Simulation summary

| formula | symmetry | system | method | remark | result | measured |
|---|---|---|---|---|---|---|
| (010)-oriented B<sub>4</sub>NP<sub>2</sub>As surface | Cm | d<sub>slab</sub> = 6.1 Å | DFT (LDA) | - | E<sub>vac</sub> − E<sub>CBM</sub> 4.70 eV | - |
| Hf3Rh2In3 | P-62m | Pt substituting for Rh, 1 in 6 | hybrid DFT (HSE06) | - | ΔE<sub>sub</sub> -0.29 eV | - |
| AuCu<sub>2</sub>Zn | P4/mmm | Li on the Zn site (Li<sub>Zn</sub>), sublattice concentration 1/8 | r2SCAN+SOC | - | near-Fermi-level density of states (DOS, window half-width ≈ 0.4 eV) 0.290 states/eV per atom | - |
| (001)-oriented Ta<sub>6</sub>RhPt<sub>5</sub> surface | Immm | d<sub>slab</sub> = 17.8 Å | r2SCAN+SOC | doubtful: it includes the strain energy of another functional's geometry | surface energy σ 2.77 J m⁻² | - |
| In3Ga5Se8 | P3m1 | neutral Ga vacancy (site 3 of 5), 64-atom cell | SCAN+rVV10 | doubtful: the moment doesn't fit the electron count, so bands are partly filled on this k-mesh | net spin magnetic moment per cell 0.805 Bohr magnetons; maximum local spin moment 0.068 Bohr magnetons | - |
| (10-10)-oriented Zr<sub>6</sub>CN<sub>2</sub> surface | P-31m | d<sub>slab</sub> = 19.6 Å | r2SCAN+SOC | - | near-Fermi-level density of states (DOS, window half-width ≈ 0.2 eV) 0.888 states/eV per atom | - |
| TiNbCo<sub>8</sub>Cu<sub>2</sub> | Cm | Pd on the Cu site (Pd<sub>Cu</sub>) (next to 12 Co, 3 Cu and 1 Nb), sublattice concentration 1/6 | DFT (PBEsol) | doubtful: two programs disagree under PBEsol | net spin magnetic moment per cell 21.78 Bohr magnetons | - |
| TiTaNbMo5 | Immm | - | SG4 | - | computed band-gap energy 0.00 eV | - |
| (001)-oriented ReO3-type calcium hexafluorozirconate surface | - | d<sub>slab</sub> = 8.5 Å | PET-OMAD-S+D3(BJ) (machine-learned potential) | - | surface energy σ 0.33 J m⁻² | - |
| Rb<sub>2</sub>CdPb | Cmcm | neutral Pb-site vacancy (V<sub>Pb</sub>), supercell of 32 atoms | DFT (LDA) | doubtful | net spin magnetic moment per cell 0.198 Bohr magnetons; maximum local spin moment 0.025 Bohr magnetons | - |
| MgScHfFe | P4mm | - | DFT (LDA) | doubtful: it includes the strain energy of another functional's geometry | E<sub>form</sub> -0.15 eV/atom | - |
| (100)-oriented YAgSSe surface | P2<sub>1</sub> | d<sub>slab</sub> = 12.5 Å | hybrid DFT (HSE06) | - | computed minimum vertical band gap 2.469 eV | - |
| CsNa<sub>2</sub>H<sub>3</sub> | Immm | neutral H-site vacancy (V<sub>H</sub>) (4-fold site), supercell of 30 atoms | DFT (r2SCAN) | - | net spin magnetic moment per cell 1 Bohr magnetons; maximum local spin moment 0.018 Bohr magnetons | - |
| (010)-oriented V<sub>5</sub>Mn<sub>6</sub>Si surface | Cmmm | d<sub>slab</sub> = 12.0 Å | DFT (r2SCAN) | doubtful | E<sub>vac</sub> − E<sub>F</sub> 4.70 eV | - |
| MgO2 | Pa-3 | Pt substituting for Mg, 6.25% Pt | hybrid DFT (HSE06) | doubtful: the cell's symmetry or starting geometry may have kept it from a lower structure | computed widest gap in the density of states around E<sub>F</sub> 3.148 eV; computed E<sub>LUMO</sub> − E<sub>HOMO</sub> 3.148 eV; net spin magnetic moment per cell 2 Bohr magnetons; maximum local spin moment 1.340 Bohr magnetons | MgO2 (Pa-3): optical gap 4.41 eV (nanostructure, UV-Vis absorption) |
| Si3Ge2Sn | Pm | neutral Sn-on-Si antisite (site 3 of 6), 24-atom cell, from the pure elements | DFT (LDA) | doubtful: it includes the strain energy of another functional's geometry | defect formation energy 0.14 eV | - |
| (100)-oriented CaHOF surface | Pmn2<sub>1</sub> | d<sub>slab</sub> = 10.6 Å | DFT (LDA) | - | E<sub>vac</sub> − E<sub>CBM</sub> 1.70 eV | - |
| C15 NbCr<sub>2</sub> | - | Sb on the Nb site (Sb<sub>Nb</sub>), sublattice concentration 1/8 | DFT (PBEsol) | - | near-Fermi-level density of states (DOS, window half-width ≈ 0.4 eV) 1.017 states/eV per atom | - |
| VPd<sub>3</sub> | Pm-3m | - | DFT (r2SCAN) | - | near-Fermi-level density of states (DOS, window half-width ≈ 0.4 eV) 0.902 states/eV per atom; spin polarization near the Fermi level 54.11 %; maximum local spin moment 1.773 Bohr magnetons | - |
| La4Y6Pd3Pt | P1 | - | DFT (r2SCAN) | - | near-Fermi-level density of states (DOS, window half-width ≈ 0.4 eV) 1.131 states/eV per atom; E<sub>mix</sub> (ref. La<sub>2</sub>Y<sub>3</sub>Pt<sub>2</sub> and La<sub>2</sub>Y<sub>3</sub>Pd<sub>2</sub>, both C2/m) -0.416 meV per atom | - |
| scandium monotelluride | P6<sub>3</sub>/mmc | Ta on the Sc site (Ta<sub>Sc</sub>), sublattice concentration 1/16 | DFT (r2SCAN) | - | unit cell dimension a 4.099 angstrom; c lattice constant 13.83 angstrom; average distance from the dopant site to its 6 nearest neighbors 2.943 angstrom; ΔV<sub>atom</sub>/V<sub>atom</sub> -0.969 % | - |
| NbVMnSe<sub>4</sub> | P1 | Cl on the Se site (Cl<sub>Se</sub>) (next to 1 Mn, 1 Nb and 2 V), sublattice concentration 1/16 | DFT (PBEsol) | - | unit cell dimension a 6.789 angstrom; b-axis lattice constant 6.927 angstrom; c lattice constant 7.034 angstrom; average distance from the dopant site to its 4 nearest neighbors 2.483 angstrom; ΔV<sub>atom</sub>/V<sub>atom</sub> 0.072 % | - |
| SrPdP | P63/mmc | (11-20) surface, 6.1 Å film | TM | - | near-Fermi-level density of states (DOS, window half-width ≈ 0.2 eV) 0.928 states/eV per atom | - |
| Ba<sub>2</sub>InPbP | - | (010)-oriented film, ≈10-Å-thick layer, indices in the ordered crystal's lattice basis | DFT (r2SCAN) | - | VBM depth below vacuum 3.27 eV | - |